First-principles data

Mn2WF7 (C2/m)
functional: r²SCAN+U
magnetization M: 0.00 μB per atom

RbPaS₃ (I4/mcm)
functional: r²SCAN
cell volume per atom: 29.0 Å3/atom

Tl₂BaSiS₄ (I4̄2m)
functional: PBE
magnetization M: 0.00 μB per atom

Sr₂InRuO₆ (P2₁/c)
functional: HSE06
calculated Eg^dir: 2.66 eV

manganese diselenide (Pnnm)
functional: r²SCAN
cell volume per atom: 22.3 Å3/atom
measured: MnSe2 (Pa-3): volume 22.02 Å³/atom (diffraction)

PaPtGe (Imm2)
functional: r²SCAN
formation enthalpy: -0.96 eV atom⁻¹

LiAuCl₂ (R3̄m)
functional: r²SCAN+D4, harmonic
r2SCAN frequency of the lowest optical mode at Γ (negative values denote imaginary frequencies): 90 cm^-1
highest Γ-point phonon frequency without LO-TO splitting (r2SCAN): 344 cm^-1
min. cell-doubling phonon freq. (r2SCAN, imaginary as negative): 16 cm^-1
frequency of the leading phonon instability in r²SCAN (negative, 0 if no mode is unstable): 0 cm^-1
highest r2SCAN phonon frequency: 402 cm^-1
avg. phonon freq. (DFT, r2SCAN): 180 cm^-1

CsF3 (R-3m)
functional: r²SCAN+rVV10
shear modulus G: 10 GPa
Young's modulus: 27 GPa

TaW₂BP₂ (Amm2)
functional: PBE
formation enthalpy: -0.53 eV atom⁻¹

rocksalt potassium fluoride
functional: an optimally tuned hybrid (PBE-based)
calculated band gap indirectness (E_dir − Eg) from the optimally tuned hybrid: 0.00 eV
tuned SR EXX fraction: 45.5 %
WF spread Ω for the orbital used to tune the hybrid: 0.72 Å²

LiTiO₂ (I4₁/a)
functional: r²SCAN+U
cell volume per atom: 9.5 Å3/atom

Mn₃Ge (Pm3̄n)
functional: r²SCAN
cell volume per atom: 14.0 Å3/atom